Simulation summary

Calculations on AgLu₂Ge₂ (P4/mbm, no. 127) with PBEsol yield an elastic constant C33 of 152.1 GPa, an elastic constant C44 of 74.04 GPa, a Poisson's ratio (Hill average) of 0.247, a longitudinal speed of sound in a polycrystal of 4.059 km/s, a transverse speed of sound in a polycrystal of 2.352 km/s and an elastic Debye temperature of 285.9 K.

Calculations on Cu₂ScGaO₄ (P-3m1, no. 164) with PBEsol yield an elastic constant C33 of 446.1 GPa, an elastic constant C44 of 23.91 GPa, a Poisson's ratio (Hill average) of 0.352, a longitudinal speed of sound in a polycrystal of 6.458 km/s, a transverse speed of sound in a polycrystal of 3.086 km/s and an elastic Debye temperature of 454.8 K.

Calculations on YInO₃ (yttrium indate) (R32, no. 155) with PBEsol yield an elastic constant C33 of 194.2 GPa, an elastic constant C44 of 60.31 GPa, a Poisson's ratio (Hill average) of 0.331, a longitudinal speed of sound in a polycrystal of 6.201 km/s, a transverse speed of sound in a polycrystal of 3.117 km/s and an elastic Debye temperature of 435.9 K.

With PW91, we obtain for anatase hafnium(IV) oxide (I4₁/amd, no. 141) an elastic constant C33 of 226.7 GPa, an elastic constant C44 of 18.77 GPa, a Poisson's ratio (Hill average) of 0.393, a longitudinal speed of sound in a polycrystal of 5.421 km/s, a transverse speed of sound in a polycrystal of 2.274 km/s and an elastic Debye temperature of 315.7 K. In the lab, HfO2 (P21/c) shows a Debye temperature of 484 K (polycrystal, from elastic constants, from sonic-resonance elastic moduli). In the lab, HfO2 (phase not stated) shows a Poisson's ratio of 0.25 (bulk value).

Calculations on PtMoSe₂Te₂ (P3m1, no. 156) with PBE+D3(BJ) yield an elastic constant C33 of 58.39 GPa, an elastic constant C44 of 21.75 GPa and a Poisson's ratio (Hill average) of 0.255.

Calculations on WO3 (P4/nmm) with PBE (remark: doubtful) yield an elastic constant C33 of 164.8 GPa.

Calculations on MgZnO2 (P3m1) with PBEsol yield an elastic constant C33 of 171.4 GPa, an elastic constant C44 of 43.21 GPa, a Poisson's ratio (Hill average) of 0.352, a longitudinal speed of sound in a polycrystal of 6.643 km/s, a transverse speed of sound in a polycrystal of 3.177 km/s and an elastic Debye temperature of 466.8 K.

With PBEsol, we obtain for Zr₂CAl MAX phase an elastic constant C33 of 236.6 GPa, an elastic constant C44 of 93.78 GPa, a Poisson's ratio (Hill average) of 0.205, a longitudinal speed of sound in a polycrystal of 6.953 km/s, a transverse speed of sound in a polycrystal of 4.234 km/s and an elastic Debye temperature of 541.5 K.